Calculations on Ba2RuRhGe2 in P-4m2 with PET-MAD-S 1.6 (machine-learned potential) yield a lowest optical phonon at the zone centre (negative if imaginary) of 80.36 cm⁻¹.
With vdW-DF2, we obtain for Al3B2N5 in R3m a theoretical smallest direct gap of 4.499 eV.
Calculations on HfZrMo4 in F-43m with r²SCAN-L yield a density of states within about 0.2 eV of the Fermi level of 0.543 states/eV per atom.
Calculations on Pt3Mg2Cu in P-3m1 with OFR2 yield a formation energy of -0.40 eV/atom.
With LDA, we obtain for Ti2Sn in P63/mmc a lowest optical phonon at the zone centre (negative if imaginary) of 71.63 cm⁻¹.
In the lab, AgInTe2 (I-42d) shows a formation enthalpy of -115.1 kJ/mol (powder, 298 K, solid-state EMF at 420-489 K). With LDA, we obtain for chalcopyrite silver indium telluride a formation energy of -0.21 eV/atom.
Calculations on AlBAs2 in R3m (-1% (0001) biaxial strain) with PBEsol yield a lowest optical phonon at the zone centre (negative if imaginary) of 83.66 cm⁻¹, a mean lattice thermal conductivity at 300 K of 58.28 W/(m K), a lattice thermal conductivity across the c axis at 300 K of 63.63 W/(m K), a lattice thermal conductivity along the c axis at 300 K of 47.59 W/(m K) and a mean lattice thermal conductivity at 300 K with a single isotope of each element of 58.80 W/(m K).
As measured, unstrained NiPt (disordered, Fm-3m) has a saturation moment per atom of 0.25 μB (disordered, vibrating sample magnetometer). Calculations on NiPt in P4/mmm (on the lattice of RuPt) with r²SCAN yield a magnetic moment of 0.67 μB/atom.
Calculations on SbGa4As5 in R3m with GFN1-xTB (tight binding) yield a volume of 25.1 Å³/atom.
Calculations on Ba2CoGa in R3m with r²SCAN yield a formation energy of -0.01 eV/atom.
Calculations on Ge3C in R-3m (+2.4% biaxial strain in the (0001) plane, other dimensions held) with PBEsol yield a lowest optical phonon at the zone centre (negative if imaginary) of 52.81 cm⁻¹.
Calculations on CsRb3Te2 in P-4m2 with HSE03 yield a theoretical smallest direct gap of 2.419 eV.